DFT results

PBE+D3(BJ) predicts that InTe (space group R3m) has a cell parameter a of 4.309 angstrom, a c lattice constant of 25.94 angstrom, a density of 5.790 g/cm^3, a mean nearest-neighbour distance of 2.815 angstrom, a shortest Te–X distance (X in the first shell) of 2.850 angstrom and a maximum first-shell Te–neighbour separation r<sub>max</sub> of 2.854 angstrom. When InTe (tetragonal, I4/mcm) is measured, the density is 6.29 g/cm³.
PBE+U predicts that PbMnBiO<sub>5</sub> (space group C2/m) has a cell parameter a of 13.36 angstrom, a b lattice parameter of 5.564 angstrom, a c lattice constant of 7.207 angstrom and an angle between the a and c axes of the conventional cell of 111.7 deg.
GGA-PBEsol gives AlFeLa<sub>2</sub>O<sub>6</sub> (space group C2/m) a cell parameter a of 9.411 angstrom, a b lattice parameter of 5.423 angstrom, a c lattice constant of 5.485 angstrom, a density of 6.651 g/cm^3, a mean nearest-neighbour distance of 2.007 angstrom and an angle between the a and c axes of the conventional cell of 125.5 deg.
GGA-PBE gives rhombohedral FeBiO<sub>3</sub> (space group R3c) ((0001) in-plane biaxial strain of +0.5%) a cell parameter a of 5.647 angstrom, a c lattice constant of 13.97 angstrom, a density of 8.082 g/cm^3, a mean nearest-neighbour distance of 2.028 angstrom, a shortest Fe–X distance (X in the first shell) of 1.958 angstrom and a maximum first-shell Fe–neighbour separation r<sub>max</sub> of 2.175 angstrom. In experiments on unstrained FeBiO3 (rhombohedral R3c), the density is 8.33 g/cm³ (powder, X-ray density, XRD Rietveld). In experiments on unstrained FeBiO3 (trigonal, R3c), a = 5.588, c = 13.867 Å.
GGA-PBEsol gives ordered HgSe<sub>0.8</sub>Te<sub>0.2</sub> (space group I-4m2) a cell parameter a of 4.414 angstrom, a c lattice constant of 30.90 angstrom, a density of 7.981 g/cm^3, a mean nearest-neighbour distance of 2.682 angstrom, a shortest Se–X distance (X in the first shell) of 2.667 angstrom and a maximum first-shell Se–neighbour separation r<sub>max</sub> of 2.675 angstrom.
GGA-PBE predicts that ordered W<sub>0.2</sub>Mo<sub>0.8</sub> (space group Fmmm) ((001) in-plane biaxial strain of +1%) has a cell parameter a of 3.199 angstrom, a b lattice parameter of 4.529 angstrom, a c lattice constant of 22.18 angstrom, a density of 11.74 g/cm^3, a mean nearest-neighbour distance of 2.732 angstrom and a shortest W–X distance (X in the first shell) of 2.740 angstrom.
GGA-PBEsol predicts that AgLi3H8N4 (space group I-4) (+3% biaxial strain in the (001) plane) has a cell parameter a of 5.022 angstrom, a c lattice constant of 10.91 angstrom, a density of 2.328 g/cm^3, a mean nearest-neighbour distance of 1.315 angstrom, a shortest Ag–X distance (X in the first shell) of 2.406 angstrom and a maximum first-shell Ag–neighbour separation r<sub>max</sub> of 2.729 angstrom.
GGA-PBE predicts that CdZnSnO4 (space group Pmma) (+0.8% biaxial strain in the (001) plane) has a cell parameter a of 6.318 angstrom, a b lattice parameter of 3.333 angstrom, a c lattice constant of 8.990 angstrom, a density of 6.324 g/cm^3, a mean nearest-neighbour distance of 2.065 angstrom and a shortest Sn–X distance (X in the first shell) of 2.003 angstrom.
r2SCAN meta-GGA gives Zn3V2O8 (space group Cmce) a cell parameter a of 6.060 angstrom, a b lattice parameter of 11.56 angstrom, a c lattice constant of 8.259 angstrom, a density of 4.889 g/cm^3, a mean nearest-neighbour distance of 1.793 angstrom and a shortest O–X distance (X in the first shell) of 1.703 angstrom. Experimentally, Zn3V2O8 (Cmce) has a = 6.114, b = 11.53, c = 8.301 Å (powder X-ray diffraction, on the paper's own axes) and a density of 5000 kg/m³.
GGA-PBE gives hexagonal GeSb<sub>2</sub>Te<sub>4</sub> (space group R-3m) a cell parameter a of 4.326 angstrom, a c lattice constant of 39.37 angstrom, a density of 6.453 g/cm^3 and a mean nearest-neighbour distance of 3.023 angstrom. Experiment gives GeSb2Te4 (R-3m) a = 4.25, c = 41 Å (selected-area electron diffraction) and a density of 6.467 g/cm³ (stable, layered, calculated from lattice parameters).
GGA-PBEsol gives MgSiPAs (space group R3m) a cell parameter a of 3.894 angstrom, a c lattice constant of 20.28 angstrom, a density of 2.961 g/cm^3, a mean nearest-neighbour distance of 2.349 angstrom, a shortest P–X distance (X in the first shell) of 2.410 angstrom and a maximum first-shell P–neighbour separation r<sub>max</sub> of 2.582 angstrom.
PBE+D3(BJ) gives SbVSe<sub>4</sub> (space group P-6m2) ((0001) in-plane biaxial strain of +2%) a cell parameter a of 3.534 angstrom, a c lattice constant of 12.59 angstrom, a density of 5.960 g/cm^3, a mean nearest-neighbour distance of 2.667 angstrom, a shortest Se–X distance (X in the first shell) of 2.550 angstrom and a maximum first-shell Se–neighbour separation r<sub>max</sub> of 2.785 angstrom.
GGA-PBE gives NdMn₆Ge₆ (space group P6/mmm, No. 191) a cell parameter a of 5.229 angstrom and a c lattice constant of 8.181 angstrom.
rev-vdW-DF2 predicts that PbSi<sub>5</sub>C<sub>5</sub>Sn (space group P3m1) (P = 4 GPa) has a cell parameter a of 3.099 angstrom, a c lattice constant of 18.89 angstrom, a density of 5.562 g/cm^3, a mean nearest-neighbour distance of 1.992 angstrom, a shortest Pb–X distance (X in the first shell) of 2.771 angstrom and a maximum first-shell Pb–neighbour separation r<sub>max</sub> of 3.099 angstrom.
PBE+D3(BJ) gives AuVO2 (space group R-3m) (no spin) a cell parameter a of 2.781 angstrom, a c lattice constant of 23.41 angstrom, a density of 8.890 g/cm^3 and a mean nearest-neighbour distance of 2.142 angstrom.
GGA-PBEsol gives BeMnN2 (space group P63/mmc) a cell parameter a of 2.641 angstrom, a c lattice constant of 9.307 angstrom, a density of 5.433 g/cm^3 and a mean nearest-neighbour distance of 1.905 angstrom.